First-principles data

HSE06 gives Y4Bi3Sb in Cmmm, #65 (remark: without LO-TO splitting) a highest-frequency Γ mode without LO–TO splitting of 178 cm^-1.
r²SCAN gives Cu2ZnSnS2Te2 in Fmm2, #42 (remark: without LO-TO splitting) a highest-frequency Γ mode without LO–TO splitting of 288 cm^-1.
MACE-MPA-0+D3(BJ) (machine-learned potential) predicts that ZnAl2S4 in R-3m, #166 (remark: without LO-TO splitting) has a highest-frequency Γ mode without LO–TO splitting of 568 cm^-1.
r²SCAN gives Rb2AgRhF6 in Fm-3m, #225 (on the lattice of Cs2AgRhF6) (remark: without LO-TO splitting) a highest-frequency Γ mode without LO–TO splitting of 490 cm^-1.
r²SCAN+D3(BJ) gives TeAt in P-1, #2 (remark: without LO-TO splitting) a highest-frequency Γ mode without LO–TO splitting of 162 cm^-1.
SevenNet-0 (machine-learned potential) gives LiCu3 in Pm-3m, #221 (remark: without LO-TO splitting) a highest-frequency Γ mode without LO–TO splitting of 438 cm^-1.
In experiments on unstrained CuInS2 (I-42d), the highest zone-centre phonon is 328 cm⁻¹ (infrared spectroscopy). r²SCAN predicts that CuAu-ordered CuInS2 in P-4m2 (+3% biaxial strain in the (110) plane) (remark: without LO-TO splitting) has a highest-frequency Γ mode without LO–TO splitting of 298 cm^-1.
GGA-PBEsol predicts that Ti2VC2Si in P63mc, #186 (remark: without LO-TO splitting) has a highest-frequency Γ mode without LO–TO splitting of 696 cm^-1.
PET-OMAD-S (machine-learned potential) predicts that In4NSb3 in R3m, #160 (remark: without LO-TO splitting) has a highest-frequency Γ mode without LO–TO splitting of 485 cm^-1.
LDA predicts that CsPbBiI6 in P312 (remark: doubtful: it relaxed to a cell whose proportions differ from the given one's by over 8%; without LO-TO splitting) has a highest-frequency Γ mode without LO–TO splitting of 127 cm^-1.
r²SCAN predicts that ordered Cd0.6Hg0.4Se0.2Te0.8 in I-4m2, #119 (remark: without LO-TO splitting) has a highest-frequency Γ mode without LO–TO splitting of 156 cm^-1.
PBEsol+SOC gives CaAl2S4 in I422, #97 (remark: without LO-TO splitting) a highest-frequency Γ mode without LO–TO splitting of 507 cm^-1.
PET-OMat-S (machine-learned potential) gives ordered Mg0.2Hg0.6Zn0.2Te in R3m, #160 (remark: without LO-TO splitting) a highest-frequency Γ mode without LO–TO splitting of 252 cm^-1.
When CrSi2 (P6222) is measured, the highest zone-centre phonon is 456 cm⁻¹ (the highest Raman-active mode, at 295 K, by Raman spectroscopy, on a single crystal). LDA gives C40 CrSi2 in P6222 (+4.5% uniaxial strain along [11-20]) (remark: without LO-TO splitting) a highest-frequency Γ mode without LO–TO splitting of 485 cm^-1.
HSE06 predicts that ordered In0.25Ga0.75P0.5Sb0.5 in Pm, #6 (remark: without LO-TO splitting) has a highest-frequency Γ mode without LO–TO splitting of 338 cm^-1.
rVV10 predicts that TaNb3S8 in R3m (remark: without LO-TO splitting) has a highest-frequency Γ mode without LO–TO splitting of 378 cm^-1.
PBEsol+D3 predicts that BaSrAgBi in F-43m, #216 (at 6 GPa) (remark: without LO-TO splitting) has a highest-frequency Γ mode without LO–TO splitting of 124 cm^-1.
rVV10 gives VMo2S3Se3 in P3m1 (remark: without LO-TO splitting) a highest-frequency Γ mode without LO–TO splitting of 366 cm^-1.
In the lab, AlB2 (P6/mmm) shows a highest zone-centre phonon of 980 cm⁻¹ (hexagonal AlB2-type, Raman scattering). GGA-PBEsol predicts that AlB2 in P6/mmm, #191 (remark: without LO-TO splitting) has a highest-frequency Γ mode without LO–TO splitting of 986 cm^-1.
When unstrained Si3N4 (P31c) is measured, the highest zone-centre phonon is 1034 cm⁻¹ (powder, Raman spectroscopy at room temperature). GGA-PBEsol predicts that alpha-Si3N4 (+4.5% biaxial strain in the (11-20) plane) (remark: without LO-TO splitting) has a highest-frequency Γ mode without LO–TO splitting of 959 cm^-1.
MACE-MPA-0+D3(BJ) (machine-learned potential) gives ordered K1.5Na0.5Te2O5 in Pm, #6 (remark: without LO-TO splitting) a highest-frequency Γ mode without LO–TO splitting of 810 cm^-1.
GGA-PBEsol predicts that Ti2Se in P63/mmc, #194 (-2.4% biaxial strain in the (0001) plane) (remark: without LO-TO splitting) has a highest-frequency Γ mode without LO–TO splitting of 334 cm^-1.
HSE06 gives ordered Sc3Cu2Al0.5In0.5 in I4/mmm, #139 (remark: without LO-TO splitting) a highest-frequency Γ mode without LO–TO splitting of 275 cm^-1.
MACE-MPA-0 (machine-learned potential) gives Ta2W3Ti4 in P-3m1, #164 (remark: without LO-TO splitting) a highest-frequency Γ mode without LO–TO splitting of 216 cm^-1.